Formula	Symmetry	Case	Theory	Remark	Result	experiment
In3Se2S	-	two-dimensional (2D) nanosheet, +1.5% biaxial strain in its plane	PBEsol+D3(BJ)	doubtful	EA 4.6 eV	-
SiC (carborundum)	R-3m	-	PBE0@PBE	-	calculated E_g 1.9 eV	SiC (4H, P63mc): band gap 3.27 eV (298 K)
FeCo6	R-3m	+0.75% biaxial strain in the (0001) plane	DFT (PBEsol)	-	lattice parameter a 2.476 angstrom; c 42.06 angstrom; volumetric mass density 9.133 g/cm3; mean nearest-neighbour distance 2.448 angstrom; shortest Fe–neighbor distance in the first coordination shell 2.476 angstrom; largest Fe–ligand distance in the first coordination shell 2.490 angstrom	-
FeCoZnSi	F-43m	at 9 GPa	DFT (PBE)	-	Fermi-level density of states 1.239 states/eV per atom; average band velocity magnitude at E_F 2.175 10⁵ m/s; spin polarization around the Fermi energy -68.83 %; maximum local spin moment 2.299 Bohr magnetons	-
SnTiS4	P3m1	-	PBE+D3(BJ)	-	ΔE_f -1.0 eV/atom	-
HfNbV2O8	P2/m	+1.5% biaxial strain in the (001) plane	DFT-LDA	-	magnetization M 0.2 μB per atom	-
FeSn2 (iron distannide)	Fmmm	+1% uniaxial strain along [001]	DFT (PBE)	-	magnetization M 0.0 μB per atom	-
Ge11Si	Cm	-1% biaxial strain in the (010) plane	GFN1-xTB (tight binding)	-	E_strain 1.855 meV atom⁻¹; average in-plane normal stress (+ tensile, − compressive) -1.223 GPa	-
C14 HfAl2	-	-1.6% biaxial strain in the (0001) plane	DFT (PBE)	-	atomic volume 17 Å³/atom	-
AlNb4VN6	P3m1	-	DFT (PBEsol)	-	density of states within about 0.4 eV of the Fermi energy 0.491 states/eV per atom	-
CuAu-ordered Ga2AsSb	-	-2.4% biaxial strain in the (001) plane	DFT-LDA	-	E_strain 9.796 meV atom⁻¹; average in-plane normal stress (+ tensile, − compressive) -2.708 GPa	-
AgAuPdSn	Pm	-	PET-OMat-S (machine-learned potential)	-	K_0 97 GPa	-
C14 Laves phase TiFe2	P63/mmc	-2.4% biaxial strain in the (0001) plane, other dimensions held	DFT-LDA	doubtful	maximum local spin moment 0.000 Bohr magnetons	TiFe2 (P63/mmc): ordered moment 1.4 μB (for Fe, the largest, on the 6h site, at 4 K)
Co2Ni2GeSi3	Pm	-	SevenNet-l3i5 (machine-learned potential)	without LO-TO splitting	top zone-centre optical mode 387 cm-1	-
Hg4SSeTe2	Pm	-	SevenNet-0 (machine-learned potential)	-	atomic volume 33 Å³/atom	-
Hf3TaNb2C6	P-3m1	-2.4% biaxial strain in the (11-20) plane	DFT (PBE)	-	lattice strain perpendicular to the (11-20) planes 1.338 %	-
NbW2RuO8	Cmmm	-	r2SCAN meta-GGA	doubtful	density of states within about 0.4 eV of the Fermi energy 0.322 states/eV per atom	-
Cd3SSe2	R3	+3% biaxial strain in the (0001) plane	GLLB-SC	-	conduction-band effective mass 0.12 m₀	-
PbSnSe2	P4/mmm	-	PET-OMat-S (machine-learned potential)	-	shear modulus (VRH average) 22.56 GPa; aggregate Young's modulus Y (VRH) 58.28 GPa; elastic tensor component C11 75.45 GPa; elastic tensor component C12 50.87 GPa; elastic tensor component C13 13.32 GPa; elastic tensor component C33 113.8 GPa	-
InSe (indium(II) selenide)	-	two-dimensional (2D) nanosheet	rSCAN	-	directionally averaged hole effective mass (harmonic mean) 0.628 m₀	-
In2GaAlO6	P-6m2	-	PBEsol+D3(BJ)	-	directionally averaged hole effective mass (harmonic mean) 1.849 m₀	-
RbNaH2O2	Pm	+2% biaxial strain in the (001) plane	DFT (PBE)	-	lowest zone-center optical phonon frequency (negative if imaginary) 58.03 cm-1	-
In4Ga4SSe7	Pm	+1.2% uniaxial strain along [010]	r2SCAN+D3(BJ)	-	lattice parameter a 6.655 angstrom; unit cell dimension b 3.906 angstrom; c 16.47 angstrom; volumetric mass density 5.131 g/cm3; mean nearest-neighbour distance 2.532 angstrom; shortest In–neighbor distance in the first coordination shell 2.606 angstrom	-
LiTaO3	R-3c	-	HSE06@PBE	-	calculated direct gap E_g,dir 5.218 eV	LiTaO3 (R3c): smallest direct gap 4.9 eV (298 K)